According to PBEsol, Zr substituting for Gd in GdO (space group F-43m) (1 in 16) has a lattice constant a of 5.292 Å, a mean distance from the doped site to its 4 nearest neighbours of 2.070 Å and a change in volume per atom of -1.184 %.

According to r²SCAN+D3(BJ), a substitutional As impurity at the Te site (site 4 of 4) in BiSbSeTe2 (space group Pm) (doped with 12.5% arsenic) has a lattice constant a of 7.299 Å, a lattice constant b of 4.211 Å, a lattice constant c of 10.31 Å, a mean distance from the doped site to its 6 nearest neighbours of 2.989 Å and a change in volume per atom of -4.172 %.

At the r²SCAN level, Sc substituting for Sn (site 1 of 4) in SnGe (space group P3m1) (6.25% Sc) shows a lattice constant a of 4.315 Å, a lattice constant c of 14.36 Å, a mean distance from the doped site to its 4 nearest neighbours of 2.645 Å and a change in volume per atom of 0.182 %.

At the PBEsol level, RbNaBeF4 (space group P63) shows a lattice constant a of 5.406 Å, a lattice constant c of 9.029 Å, a density of 2.812 g/cm³, a mean distance to the nearest neighbour of 1.833 Å and a mean distance from Rb to its 9 nearest neighbours of 2.978 Å.

According to PBEsol, SiGe3N4O2 (space group P1) has a lattice constant a of 5.058 Å, a lattice constant b of 5.430 Å and a lattice constant c of 5.435 Å.

At the PBEsol level, a substitutional N impurity at the S site in CdBe3SSe3 (space group R3m) (1/4 substitution) shows a lattice constant a of 7.372 Å, a lattice constant c of 9.248 Å, a mean distance from the doped site to its 3 nearest neighbours of 1.658 Å and a change in volume per atom of -3.265 %.

At the PBEsol level, Pb2SnTiO6 (space group P4mm) shows a lattice constant a of 5.614 Å and a lattice constant c of 4.176 Å.

According to rev-vdW-DF2, GeSb2SeTe3 (space group R3m) has a lattice constant a of 4.220 Å, a lattice constant c of 40.70 Å, a density of 6.175 g/cm³, a mean distance to the nearest neighbour of 2.955 Å and a mean spacing of the layers of 13.57 Å.

According to PBE+D3(BJ), a substitutional As impurity at the Se site (site 6 of 6) in HfZrSnSe6 (space group P3m1) (1/24 substitution) has a lattice constant a of 3.762 Å, a lattice constant c of 17.97 Å, a mean distance from the doped site to its 3 nearest neighbours of 2.664 Å and a change in volume per atom of -1.237 %.

At the PBE level, sinoite (Si2N2O) shows a lattice constant a of 8.966 Å, a lattice constant b of 5.548 Å, a lattice constant c of 4.896 Å, a density of 2.733 g/cm³, a mean distance to the nearest neighbour of 1.677 Å and a shortest distance between two atoms of 1.639 Å. Experiment gives it a = 8.871, b = 5.491, c = 4.85 Å (diffraction, on the paper's own axes) and a density of 2.84 g/cm³ (sinoite, calculated from X-ray cell).

At the PBE level, Ni2O3 (space group R-3c) shows a lattice constant a of 4.884 Å, a lattice constant c of 13.28 Å, a density of 6.007 g/cm³, a mean distance to the nearest neighbour of 1.930 Å and a shortest distance between two atoms of 1.930 Å. Experiment gives Ni2O3 (phase not stated) a density of 4.83 g/cm³.

According to PBE, a substitutional P impurity at the O site in rutile-type SiO2 (+1% (001) epitaxial strain, dopant fraction 1/16) has a lattice constant a of 4.276 Å, a lattice constant c of 2.787 Å, a mean distance from the doped site to its 3 nearest neighbours of 2.049 Å and a change in volume per atom of 4.057 %.

At the r²SCAN level, a substitutional Sb impurity at the Si site in kalsilite (KAlSiO4) (space group P63) (1/6 substitution) shows a lattice constant a of 5.238 Å, a lattice constant c of 8.735 Å, a mean distance from the doped site to its 4 nearest neighbours of 1.943 Å and a change in volume per atom of 2.868 %.

At the PBE level, Mo substituting for Re in ReFe3 (space group P63/mmc) (1 in 6) shows a lattice constant a of 5.087 Å, a lattice constant c of 4.056 Å, a mean distance from the doped site to its 12 nearest neighbours of 2.546 Å and a change in volume per atom of 0.335 %.

According to PBE, LiGaTe2 (space group R3m) has a lattice constant a of 4.411 Å, a lattice constant c of 21.82 Å, a density of 4.498 g/cm³, a mean distance to the nearest neighbour of 2.625 Å and a shortest distance between two atoms of 2.534 Å.

According to PBE, TaW3GeSi7 (space group Cm) has a lattice constant a of 8.633 Å, a lattice constant b of 3.252 Å and a lattice constant c of 12.64 Å.